Computed values

Task: estimate the PET-OMat-S (machine-learned potential) result for rhombohedral Hf$_{3}$Sn$_{2}$O$_{10}$ in R$\bar{3}$m (remark: without LO-TO splitting).
Answer: ω$_{max}$(Γ) 571 cm^-1

Task: estimate the EAM (force field) result for hexagonal WPt$_{5}$ in P$\bar{6}$2m (remark: without LO-TO splitting).
Answer: ω$_{max}$(Γ) 148 cm^-1

Task: estimate the MACE-MPA-0 (machine-learned potential) result for orthorhombic Ru$_{2}$Ni$_{4}$CoCu in C222 (remark: without LO-TO splitting).
Answer: ω$_{max}$(Γ) 255 cm^-1

Task: estimate the PBEsol result for Sc3FeN in Pm-3m (remark: without LO-TO splitting).
Answer: ω$_{max}$(Γ) 476 cm^-1

Task: estimate the PET-OMat-S+D3(BJ) (machine-learned potential) result for cubic LiVIrAl in F$\bar{4}$3m (remark: without LO-TO splitting).
Answer: ω$_{max}$(Γ) 488 cm^-1

Q: What does rigid-ion Morse (force field) give for orthorhombic magnesium orthogermanate in Imma (remark: without LO-TO splitting)?
A: The ω$_{max}$(Γ) is 887 cm^-1.
Measurements on Mg2GeO4 (Fd-3m) find a highest zone-centre phonon of 777 cm⁻¹ (powder, Raman).

Task: estimate the PBEsol result for tetragonal ordered SnSe$_{0.5}$Te$_{0.5}$ in P4/mmm (remark: without LO-TO splitting).
Answer: ω$_{max}$(Γ) 92 cm^-1

Q: What does PBEsol give for cubic ordered Sr$_{0.75}$Ca$_{0.25}$Se in Pm$\bar{3}$m (remark: without LO-TO splitting)?
A: The ω$_{max}$(Γ) is 161 cm^-1.

Task: estimate the EAM (force field) result for monoclinic FePdNi$_{4}$ in C2/m (remark: without LO-TO splitting).
Answer: ω$_{max}$(Γ) 288 cm^-1

Q: What does PET-OMat-S (machine-learned potential) give for orthorhombic Ce$_{2}$MnCuSi$_{4}$ in Amm2 (remark: without LO-TO splitting)?
A: The ω$_{max}$(Γ) is 388 cm^-1.

Task: estimate the r2SCAN result for K2TaNbO6 in P4/mmm (remark: without LO-TO splitting).
Answer: ω$_{max}$(Γ) 827 cm^-1

Task: estimate the MACE-MPA-0 (machine-learned potential) result for monoclinic Ir$_{4}$PtNi in Pm (remark: without LO-TO splitting).
Answer: ω$_{max}$(Γ) 191 cm^-1